First-principles data

1. Ni2InSbO6 (space group R3): r²SCAN+U bulk modulus 186 GPa
2. CdGaSbTe (space group R3m): strained cells' levels (r²SCAN, without spin-orbit coupling) deformation potential Ξ of the conduction band 6.8 eV
3. CaAgAs (space group Pnma), start: HSE06: GW (G0W0 from HSE06) theoretical bandgap energy 0.4 eV
4. NaPH2 (space group C2/c), (100) facet: r²SCAN+rVV10 surface energy 0.2 J m-2
5. Hf2Sb3Te (space group P21/m): r²SCAN+rVV10 V/N 24 Å3/atom
6. Al2Sn4O11 (space group P-1): DFT (r2SCAN) r2SCAN electronic dielectric constant 3.53
7. Cd3SeS2 (space group Fdd2): r²SCAN+rVV10 G-modulus 16 GPa, modulus of elasticity in tension 43 GPa
8. A15 Nb3Te: Eliashberg theory (on r²SCAN's linear response, with PBEsol's spin-orbit correction) electronic heat capacity coefficient calculated with r2SCAN, after any correction for spin-orbit interaction 7.82 mJ/(mol K²), anisotropic Eliashberg Tc (r2SCAN, with any spin-orbit correction) 3.9 K, electron-phonon coupling parameter λel-ph 0.626, Tc from the isotropic Eliashberg equations using r2SCAN with any SOC correction applied 3.8 K, r2SCAN Fermi-surface spread of the superconducting gap Δk, including any spin-orbit correction 31 %, clean-limit London penetration depth (r2SCAN, with any spin-orbit correction) 56 nm
9. LiHf2N3 (space group Cmcm), (001) facet: DFT (r2SCAN) IP 4.7 eV
10. D019 Fe3Sn (space group P63/mmc): DFT (r2SCAN) net magnetization 2.0 μ_B/atom [lab value: net moment 1.7 μB/atom (at 2 K, by SQUID magnetometry, on a single crystal)]
11. CoBe2 (space group Fd-3m), (211) facet: DFT (r2SCAN) surface energy 2.7 J m-2
12. NaAuF4 (space group I4/mcm), (112) facet: DFT (r2SCAN) surface energy 0.3 J m-2